Calculated properties

crystal  symmetry  system  theory  remark  result  experiment
orthorhombic ordered Ga0.5Al0.5P0.75As0.25  Amm2, orthorhombic  +1.8% shear strain between [001] and [010]  GFN1-xTB (tight binding)  -  strain energy per atom 0.901 meV per atom; tangential stress 0.779 GPa  -
cubic CeSb (cerium antimonide)  Fm-3m, cubic  -1% biaxial strain in the (001) plane  LDA  doubtful  electronic density of states near the Fermi level (within about 0.2 eV) 3.385 states/eV per atom; spin polarization ratio near the Fermi energy 94.97 %  -
orthorhombic ordered Zr0.25Ti0.75N  Cmmm, orthorhombic  -  PET-OMat-S (machine-learned potential)  -  cell volume per atom 10.3 Å³/atom  -
orthorhombic intermetallic NbMo  Cmmm, orthorhombic  -1% biaxial strain in the (001) plane  LDA  -  longest Nb bond length in the first coordination shell 2.748 Å; strain component in the direction normal to (001) 0.994 %  -
Sr2FeNbO6  P4/mmm  on the lattice of Ba2FeNbO6  PBEsol  -  electronic density of states near the Fermi level (within about 0.2 eV) 0.268 states/eV per atom; spin polarization ratio near the Fermi energy -43.52 %; highest spin magnetic moment among all atomic sites 3.330 μB  -
rhombohedral V2CO  R-3m, rhombohedral  at 3 GPa  PBEsol  -  unit-cell edge length a 2.915 Å; unit-cell parameter c 14.53 Å; density ρ 6.052 g/cm3; average nearest-neighbour interatomic distance 2.026 Å; shortest V–X distance (X in the first shell) 1.974 Å; longest V bond length in the first coordination shell 2.183 Å  -
rhombohedral GaAlAsBi  R3m, rhombohedral  -0.5% biaxial strain in the (11-20) plane  LDA  -  cell volume per atom 26.2 Å³/atom  -
monoclinic ordered Sn0.4Ge0.6Te  C2/m, monoclinic  +1.2% shear strain between [100] and [010]  PBE  -  average nearest-neighbour interatomic distance 3.016 Å; shortest Te–X distance (X in the first shell) 2.986 Å; longest Te bond length in the first coordination shell 3.191 Å  -
trigonal ordered Mg0.25Hg0.25Zn0.5O  P3m1, trigonal  -  MACE-MPA-0 (machine-learned potential)  -  lowest zone-center optical phonon frequency (negative if imaginary) 21.60 1/cm  -
trigonal LiZnAlF6 (lithium zinc aluminum fluoride)  P312, trigonal  -  PBEsol  -  density ρ 3.913 g/cm3; average nearest-neighbour interatomic distance 1.862 Å; unit-cell edge length a 4.869 Å; unit-cell parameter c 4.409 Å; average Zn-site bond length (6 nearest neighbors) 2.058 Å  -
tetragonal CoMgPCl  I-4m2, tetragonal  -  PBE  not the ground state  highest spin magnetic moment among all atomic sites 1.760 μB  -
orthorhombic CuBiTe2 (copper bismuth telluride)  Pnma, orthorhombic  -  PBEsol  -  formation energy -0.09 eV per atom  CuBiTe2 (phase not stated): formation enthalpy -61.3 kJ/mol, or -0.159 eV/atom (298 K, EMF)
B20 nickel monosilicide  P2_13, cubic  +3% uniaxial strain along [110], other dimensions held  PBE  -  electronic density of states near the Fermi level (within about 0.2 eV) 0.363 states/eV per atom; strain energy per atom 7.655 meV per atom; σ (uniaxial, tension positive) 6.698 GPa  -
YTaO4  P-4m2  -  BLYP  doubtful: it includes the strain energy of another functional's geometry  formation energy -3.21 eV per atom  YTaO4 (M' monoclinic, P2/c): formation enthalpy -2067 kJ/mol (powder, 298 K, oxide melt solution calorimetry with literature oxide enthalpies)
PtSiCSn  P3m1  -  optB88-vdW  -  cell volume per atom 16.9 Å³/atom  -
tetragonal CuInH2O2  P-4m2, tetragonal  at 4 GPa  PBE  -  (V − V_0)/V_0 -5.714 %  -
spinel manganese chromite  -  -  LDA  -  highest spin magnetic moment among all atomic sites 4.136 μB  -
orthorhombic Ba3Ti2ZrO9 (barium titanium zirconium oxide)  Cmmm, orthorhombic  -  PBEsol  -  cell volume per atom 13.3 Å³/atom  -
In2Ga2P3As  R3m  -  HSE06  -  calculated VBM–CBM gap 1.06 eV  -
tetragonal ordered Hf0.5Ti0.5N  P4/mmm, tetragonal  +2% biaxial strain in the (001) plane  PBE  -  electronic density of states near the Fermi level (within about 0.2 eV) 0.433 states/eV per atom; mean magnitude of the group velocity on the Fermi surface 7.045 10⁵ m/s; average in-plane stress (tensile positive) 10.42 GPa  -
orthorhombic IrP4 (iridium phosphide)  Immm, orthorhombic  -  r2SCAN+rVV10  doubtful: it includes the strain energy of another functional's geometry  formation energy 0.15 eV per atom  -
Pb2SSe  Amm2  -  PBE  doubtful  electron band mass 0.15 m_e  -
CdBeSSe  Pmm2  -  PET-MAD-S 1.6 (machine-learned potential)  without LO-TO splitting  highest phonon wavenumber at q = 0 (without LO–TO splitting) 525 1/cm  -
orthorhombic ordered Mo0.25W0.75S2  Imm2, orthorhombic  -3% biaxial strain in the (010) plane  PBE+D3(BJ)  -  longest Mo bond length in the first coordination shell 2.386 Å; strain component in the direction normal to (010) 1.017 %  -
monoclinic Zr2TiPtSi4 (zirconium titanium platinum silicide)  Pm, monoclinic  -2% biaxial strain in the (001) plane  PBEsol  doubtful: the average over energy may be far from the value at the Fermi level itself, and can even change the other way  electronic density of states near the Fermi level (within about 0.2 eV) 0.460 states/eV per atom  -
half-Heusler PtTiGe  -  +1% biaxial strain in the (111) plane, other dimensions held  PBEsol  -  calculated VBM–CBM gap 0.82 eV  -
Al2PAs  P3m1  -  HSE06  -  calculated smallest valence-to-conduction band gap at the same k-point 2.630 eV  -
Gd5Pb3Sn  P63/mcm  -  PBE+U  -  formation energy -0.56 eV per atom  -
rhombohedral intermetallic PdAu2In3  R3m, rhombohedral  -  RPBE  -  electronic density of states near the Fermi level (within about 0.2 eV) 0.394 states/eV per atom  -
monoclinic NaSc2AgO4 (sodium scandium silver oxide)  C2/m, monoclinic  -  SevenNet-0 (machine-learned potential)  without LO-TO splitting  highest phonon wavenumber at q = 0 (without LO–TO splitting) 514 1/cm  -
MoTe2  -  sheet, +6% biaxial strain in its plane  HSE06  -  valence band maximum below the vacuum level 5.41 eV  -
high cristobalite (silica)  -  at 1.5 GPa  PBEsol  -  electron band mass 0.60 m_e  SiO2 (amorphous): electron mass 0.5 m_e (film, tunnelling effective mass, thermally grown thin oxide, Fowler-Nordheim tunnelling)